Computed values

In the lab, unstrained Co (Fm-3m) shows a volume of 11.13 Å³/atom (diffraction).
Q: What does EAM (force field) give for epsilon-cobalt metal in P4132, no. 213 (-3.6% biaxial strain in the (001) plane)?
A: The volume is 11.3 Å³ per atom.

Task: estimate the r2SCAN meta-GGA result for Mg2CuGaSe4 in Fmm2.
Answer: volume 24.0 Å³ per atom

Q: What does PET-OMat-S (machine-learned potential) give for stannite Cu2CdSiTe4 in I-42m?
A: The volume is 28.7 Å³ per atom.

Q: What does DFT (PBEsol) give for NpS2 in P4/nmm, no. 129?
A: The volume is 18.5 Å³ per atom.

Task: estimate the SevenNet-l3i5 (machine-learned potential) result for ZnSnGeO5 in C2/c.
Answer: volume 13.5 Å³ per atom

Task: estimate the HSEsol result for CsNa2As in Fm-3m, no. 225.
Answer: volume 27.8 Å³ per atom

Q: What does DFT (PBEsol) give for Sn3GeO in Cmcm?
A: The volume is 20.6 Å³ per atom.

Task: estimate the DFT (PBEsol) result for AuHgF5 in C2/m.
Answer: volume 16.9 Å³ per atom

In experiments on WO2 (P21/c), the volume is 11.09 Å³/atom (diffraction).
Task: estimate the DFT (PBEsol) result for WO2 in Fm-3m.
Answer: volume 9.8 Å³ per atom

When Ni4B3 (Pnma) at ambient pressure is measured, the volume is 8.36 Å³/atom (diffraction).
Task: estimate the PET-OMAD-S (machine-learned potential) result for Ni4B3 in Pnma (at 9 GPa).
Answer: volume 7.9 Å³ per atom

As measured, AgInTe2 (I-42d) has a volume of 33.02 Å³/atom (diffraction).
Task: estimate the DFT (PBEsol) result for silver indium ditelluride in Amm2, no. 38.
Answer: volume 33.2 Å³ per atom

Q: What does HSE06+D3(BJ) give for carbon diselenide in Pbcn, no. 60 (at 6 GPa)?
A: The volume is 20.4 Å³ per atom.

Q: What does r2SCAN meta-GGA give for Mg3Hg4Se2Te5 in R3m, no. 160 (at 4 GPa)?
A: The volume is 30.1 Å³ per atom.

Q: What does r2SCAN meta-GGA give for Rb2AgTlF6 in C2/m, no. 12?
A: The volume is 18.2 Å³ per atom.

Task: estimate the DFT (PBEsol) result for ScCr2Ge2 in I4/mmm.
Answer: volume 15.6 Å³ per atom

Q: What does DFT (PBEsol) give for tau-manganese aluminum in P4/mmm, no. 123?
A: The volume is 12.8 Å³ per atom.

As measured, Fe3Ge (P63/mmc) has a volume of 12.21 Å³/atom (diffraction).
Q: What does MACE-MPA-0 (machine-learned potential) give for Fe3Ge in Pm-3n, no. 223?
A: The volume is 12.2 Å³ per atom.

Task: estimate the DFT (PBEsol) result for NiPdIn2 in Pmm2.
Answer: volume 16.1 Å³ per atom

Q: What does DFT (PBEsol) give for W2NiPt in P4/mmm, no. 123?
A: The volume is 14.1 Å³ per atom.

Q: What does rev-vdW-DF2 give for PbSnSe2 in P4/mmm, no. 123?
A: The volume is 29.6 Å³ per atom.

Q: What does PET-OMat-S (machine-learned potential) give for Ca4PtAg in C2/c, no. 15 (+2.4% biaxial strain in the (001) plane)?
A: The volume is 31.6 Å³ per atom.

Task: estimate the PET-OMat-S (machine-learned potential) result for LaOs2Zn2C in P4/mmm, no. 123.
Answer: volume 16.2 Å³ per atom

Q: What does DFT (PBEsol) give for Mg3SnZn3O7 in R3m, no. 160?
A: The volume is 12.6 Å³ per atom.

Task: estimate the r2SCAN+rVV10 result for CuPtNi2Al2 in Amm2 (+1.6% uniaxial strain along [001]).
Answer: volume 12.4 Å³ per atom